According to PBEsol, CoFeSi (space group Pnma, #62) ((010)-plane biaxial strain: +2.4%, cell clamped out of plane) has a N(E) within ~0.4 eV of E_F of 1.085 states/eV per atom, a degree of spin polarisation around E_F of -38.57 %, a maximum site-projected spin moment of 1.833 μ_B, a strain-induced change in total energy of 15.49 meV per atom and an average in-plane stress (tensile positive) of 9.200 GPa.
According to HSE06, MgPb₅Se₃Te₃ (space group P3m1, #156) has a cell volume per atom of 30.4 Å^3/atom.
According to r2SCAN, RhMoW₂ (space group R-3m, #166) has a ΔE_f of 0.26 eV per atom.
According to PBEsol, Li10SiP2Se12 (space group P42mc) (+1% uniaxial strain along [100]) has a calculated minimum direct energy gap of 1.366 eV.
According to PBEsol, Sn3P4 (space group P-43m) has a G_Hill of 29.31 GPa, a VRH-averaged elastic modulus E of 71.74 GPa, an elastic stiffness c11 of 69.54 GPa, an elastic stiffness c12 of 30.21 GPa and an elastic stiffness c44 of 38.30 GPa.
At the HSE06 level, Ga₃N₂As (space group R32, #155) shows a calculated minimum direct energy gap of 2.729 eV.
According to rVV10, CH₇P₇O₄ (space group Pc, #7) has a minimum first-shell coordination distance d_min of P of 1.420 Å and a longest P bond length in the first coordination shell of 2.281 Å.
At the M08-HX level, Sr₂TeSe₂ (space group I4/mmm, #139) shows a calculated energy gap of 3.83 eV.
At the LDA level, AgUP₂ (space group I4/mmm, #139) (remark: doubtful) shows a cell volume per atom of 16.8 Å^3/atom.
At the PBEsol+DMFT level, CuNiO₆ (space group R-3, #148) (lattice fixed to that of NiCuF₆) shows a largest persistent d-electron local moment in the paramagnet of 0.011 μ_B, a max. instantaneous d moment of 1.302 μ_B and a m*/m_band of 1.009.
According to r2SCAN+rVV10, Cu3Au-type Pt₃V (remark: doubtful) has a magnetic moment per atom of 0.32 μB per atom. Experiment gives it a saturation moment per atom of 0.025 μB (4.2 K, high-field magnetization to 150 kOe).
At the HSE06 level, AlGaPAs (space group Pmm2, #25) (at a pressure of 1.5 GPa) shows a calculated energy gap of 1.86 eV.